Calculated properties

Formula  Space group  Theory  Volume [Å³ per atom]  experiment
cubic Cu₃VS₄  P-43m, cubic  hybrid DFT (HSE06)  20.3  volume 19.59 Å³/atom (diffraction)
chalcopyrite copper aluminum diselenide  I-42d, tetragonal  B3LYP  22.9  volume 21.54 Å³/atom (diffraction)
antiperovskite Er₃TlC  -  DFT (r2SCAN)  22.6  -
spinel Cu₂GeO₄  I4₁/amd, tetragonal  DFT (r2SCAN)  10.8  -
hexagonal CsTbS₂  P6₃/mmc, hexagonal  DFT (r2SCAN)  29.3  -
cubic MoOs₃  Pm-3m, cubic  DFT (r2SCAN)  14.4  -
triclinic sodium orthostannate  P-1, triclinic  r2SCAN+rVV10  14.6  volume 15.05 Å³/atom (293 K, diffraction)
cubic Li₆ZnCl₈  Fm-3m, cubic  hybrid DFT (HSE06)  18.0  -